Computed values

tetragonal YAu6Si2 (space group P4/mmm, #123) by DFT (r2SCAN) => magnetic moment per atom 0.00 Bohr magnetons per atom
orthorhombic Dy3ZrN4 (space group Cmmm, #65) by r2SCAN+rVV10 (remark: 4f moments left out) => magnetic moment per atom 0.00 Bohr magnetons per atom
Sc2Hf2N3 (space group C2/m) by DFT (r2SCAN) => magnetic moment per atom 0.00 Bohr magnetons per atom
double perovskite Lu2NiMnO6 by r2SCAN+U+rVV10 => magnetic moment per atom 0.50 Bohr magnetons per atom; vs experiment: saturation moment per atom 0.52 μB (2.5 K, magnetometry)
tetragonal Cs3In2I7 (space group I4/mmm, #139) by r2SCANh => magnetic moment per atom 0.00 Bohr magnetons per atom
tetragonal YPd5Au2 (space group I4/mmm, #139) by DFT (r2SCAN) => magnetic moment per atom 0.00 Bohr magnetons per atom
BaCu2GeS4 (space group P3121) by hybrid DFT (HSE06) => magnetic moment per atom 0.00 Bohr magnetons per atom
orthorhombic YNiSn (space group Pnma, #62) by DFT (r2SCAN) => magnetic moment per atom 0.00 Bohr magnetons per atom
cubic Zr4Cu2N (space group Fd-3m, #227) by DFT (r2SCAN) => magnetic moment per atom 0.14 Bohr magnetons per atom
monoclinic UFeGe (space group P21/m, #11) by DFT (r2SCAN) (remark: the magnetic order is undecided) => magnetic moment per atom 0.00 Bohr magnetons per atom
hexagonal ZrAuZn4 (space group P6/mmm, #191) by DFT (r2SCAN) => magnetic moment per atom 0.00 Bohr magnetons per atom
orthorhombic SrMg2Rh (space group Cmcm, #63) by DFT (r2SCAN) => magnetic moment per atom 0.00 Bohr magnetons per atom
leiteite (ZnAs2O4) by r2SCAN+rVV10 => magnetic moment per atom 0.00 Bohr magnetons per atom
cubic GeSi26C27 (space group F-43m, #216) by r2SCANh => magnetic moment per atom 0.00 Bohr magnetons per atom
trigonal HfMnSb2 (space group P-3m1, #164) by DFT (PBEsol) => magnetic moment per atom 0.81 Bohr magnetons per atom
Pa15SnN16 (space group Im-3m) by DFT (r2SCAN) => magnetic moment per atom 0.00 Bohr magnetons per atom
triclinic Mn4Fe3Al2 (space group P-1, #2) by DFT (r2SCAN) => magnetic moment per atom 2.33 Bohr magnetons per atom
wolframite-type InVO4 (space group P2/c) by hybrid DFT (HSE06) => magnetic moment per atom 0.00 Bohr magnetons per atom
Lu2ZrO5 (space group C2/c) by hybrid DFT (HSE06) => magnetic moment per atom 0.00 Bohr magnetons per atom
ABW-type CsFeSiO4 by r2SCAN+U => magnetic moment per atom 0.00 Bohr magnetons per atom
orthorhombic Fe2Pt3 (space group Fdd2, #43) by DFT (r2SCAN) => magnetic moment per atom 1.54 Bohr magnetons per atom
Na3GdI2Br4 (space group C2) by DFT (r2SCAN) (remark: the magnetic order is undecided) => magnetic moment per atom 0.70 Bohr magnetons per atom
triclinic Bi17Sc6GaO36 (space group P1, #1) by r2SCANh => magnetic moment per atom 0.00 Bohr magnetons per atom
orthorhombic YSn2 (space group Cmcm, #63) by DFT (PBEsol) => magnetic moment per atom 0.00 Bohr magnetons per atom